InP by r2SCAN+D3 → lattice constant a 5.881 Å [expt.: a = 5.869 Å (sphalerite, 291.15 K)]
spinel CdCr₂S₄ [Fd3̄m, cubic] by LDA → volume 17.9 Å³/atom [expt.: volume = 19.05 Å³/atom (diffraction)]
Li₃NiCoMnO₆ [C2, monoclinic] by r2SCAN+rVV10 (remark: in its own antiferromagnetic order) → magnetic moment 0.00 μB/atom
covellite CuS by HSE06+D3 (remark: without LO-TO splitting) → highest zone-center phonon 531 cm-1 [expt.: CuS (hexagonal covellite, P63/mmc): highest zone-centre phonon = 474.6 cm⁻¹ (powder, nanostructure, Raman spectroscopy)]
Co2FeSi [Fm-3m] by PBE+D3 → spin moment of Co 1.34 μB, spin moment of Fe 2.73 μB [expt.: ordered moment = 1.2 μB (L2_1 full Heusler, for Co, 300 K, XMCD at L2), ordered moment = 2.6 μB (L2_1 full Heusler, for Fe, 300 K, XMCD at L2)]
body-centered cubic Ag₃PO₄ by BEEF-vdW → calculated least direct gap 0.47 eV
LuCo₃ [R3̄m, rhombohedral] by PBE0 → magnetic moment 1.17 μB/atom
KNbO3 [Pm-3m] by rev-vdW-DF2 → calculated least direct gap 2.20 eV